Calculated properties

With MACE-MPA-0 (machine-learned potential), we obtain for fcc Fe (space group Fm-3m) (-1.5% uniaxial strain along [110], other dimensions held) a strain energy E<sub>s</sub> of 1.533 meV atom⁻¹ and a uniaxial normal stress (compression negative) of -3.386 GPa.

When unstrained Fe0.5Ni0.5 (alloy, Fm-3m) is measured, the saturation moment per atom is 1.69 μB (experimental value quoted from Swartzendruber et al.). With LDA, we obtain for FeNi (space group P4/mmm) (on the lattice of FePt) a net magnetic moment μ of 1.71 μ_B/atom.

With PBEsol, we obtain for ZnSc<sub>4</sub>As<sub>4</sub>S (space group R3m) (ε_[11-20] = -0.5%, uniaxial) (remark: doubtful) a hole effective mass m<sub>h</sub>* harmonically averaged over directions of 1.927 m0.

With PBEsol, we obtain for CoNi2InSb (space group P3m1) a volume of 15.1 Å³/atom.